DFT results

crystal  symmetry  system  functional  remark  result  measured
GaB₂As₃  Imm2, No. 44  (100) face, t_film = 7.2 Å  PBE+D3  -  calculated smallest valence-to-conduction band gap at the same k-point 0.459 eV  -
Ti2SnS3Se3  -  sheet  DFT (PBEsol)  -  heat of formation -0.9 eV atom⁻¹  -
fcc Ru  -  -  DFT (PBE)  -  unit cell dimension a 3.808 Å  -
Ga3Al3P2N4  Cm  C substituting for P (next to 3 Al and 1 Ga), 1 in 6  DFT (PBEsol)  doubtful: the moment doesn't fit the electron count, so bands are partly filled on this k-mesh  net spin magnetization integrated over the cell 0.893 μ_B; largest on-site spin moment 0.147 μ_B  -
InSbSeTe₂  R3m, No. 160  2D form, thickness of 3 layers  r2SCAN+D3(BJ)  -  calculated smallest valence-to-conduction band gap at the same k-point 0.668 eV  -
CdBe₄S₃Se₂  R3m, No. 160  (112̄0) face, t_film = 7.2 Å  LAK  -  electron affinity χ 3.1 eV  -
CoFe  Pm3̄m, No. 221  -  MACE-MPA-0 (machine-learned potential)  -  cell volume per atom 12 Å^3/atom  volume 11.66 Å³/atom (diffraction)
ThCr2Si2-type BaRu₂As₂  I4/mmm, No. 139  Si on the As site, 1/10 substitution  DFT (PBEsol)  -  density of states N(E) averaged over approximately E_F ± 0.4 eV 0.404 states/eV per atom  -
CoNiGeSi  Pmc21  (010) surface, 5.7 Å film  DFT-LDA  -  mean nearest-neighbor separation 2.215 Å; slab thickness between the outermost nuclei 4.550 Å; shortest interatomic distance 2.174 Å  -
Y2SiGeO7  Cm  -  MACE-MPA-0+D3(BJ) (machine-learned potential)  -  bulk modulus B 128 GPa  -
ordered Ga₀.₅Al₀.₅N  P3m1, No. 156  (112̄0) face, t_film = 4.7 Å  DFT-LDA  -  valence band maximum below the vacuum level 5.7 eV  -
Cs₂CdCl₃F  I4mm, No. 107  -  PBE+D3(BJ)  -  CBM effective mass 0.53 mₑ  -